DFT results

ZrMo3N4 (Cmmm) / revPBE (remark: doubtful: it includes the strain energy of another functional's geometry) / formation energy from the elements -0.5 eV per atom
tetragonal GeO2 / DFT (r2SCAN) (remark: doubtful: it includes the strain energy of another functional's geometry) / formation energy from the elements -1.8 eV per atom; vs lab value: formation enthalpy -580 kJ/mol (tetragonal, 298 K)
LaAg2 (P6/mmm) / WC / cell volume per atom 23 Å3/atom
Sc2Ti2O7 (C2/m), -0.75% biaxial strain in the (010) plane / DFT (r2SCAN) / cell volume per atom 13 Å3/atom
BiSbSe3 (R3m), at 8 GPa / DFT (r2SCAN) / density of states N(E) averaged over approximately E_F ± 0.2 eV 0.113 states/eV per atom
alpha-CsPbI3 (Pm-3m) / DFT-PBE / cell volume per atom 53 Å3/atom; vs lab value: CsPbI3 (Pnma): volume 44.39 Å³/atom (293 K, diffraction)
NaSi2N3 (Cmc21), -0.8% uniaxial strain along [010] / DFT-PBEsol / unit cell dimension a 9.514 angstrom / cell length b 5.459 angstrom / c 4.890 angstrom / calculated density 3.170 g/cm3 / mean NN distance 1.828 angstrom / shortest center-to-vertex distance in the Si coordination polyhedron 1.683 angstrom; vs lab value: NaSi2N3 (Cmc21): a = 9.468, b = 5.502, c = 4.878 Å (293 K, powder X-ray diffraction, on the paper's own axes)
GeSe, free-standing 2D crystal / DFT-PBEsol / valence band maximum below the vacuum level 4.3 eV
Fe4Pt (I4/mmm) / DFT (r2SCAN) / calculated band-gap energy 0.0 eV
ZrReS4 (P-6m2) / SCAN (remark: doubtful: it includes the strain energy of another functional's geometry) / formation energy from the elements -0.9 eV per atom
PtCu5Sn6 (C2/m), (001) plane strained biaxially by +2% / DFT-PBEsol / cell volume per atom 19 Å3/atom
rutile (TiO2), (001) plane strained biaxially by +0.5% / Buckingham (force field) / softest optical mode frequency at q = 0 (negative if unstable) 152.1 1/cm